G0W0 from r²SCAN, plus r²SCAN's shift by spin-orbit coupling predicts that Pb2NbO2(SeO3)2Cl (space group P21) (on the r2SCAN structure) has a calculated bandgap energy of 4.4 eV. When Pb2NbO2(SeO3)2Cl (monoclinic) is measured, the band gap is 3.67 eV. optB88-vdW predicts that Ba2GaSe4 (space group P2_1/c, #14) has a calculated bandgap energy of 0.9 eV. Measurements on it find a band gap of 1.63 eV (UV/vis/NIR diffuse reflectance). revPBE+D3 predicts that perite (PbBiO2Cl) has a calculated bandgap energy of 2.0 eV. Experimentally, PbBiO2Cl (Cmcm) has an optical gap of 2.45 eV (at an unstated temperature, by diffuse reflectance, on a powder). PBE0 predicts that half-Heusler LaPdBi has a calculated bandgap energy of 1.0 eV. Measurements on it find a band gap of 0.05 eV (polycrystal, thermal activation of resistivity above room temperature).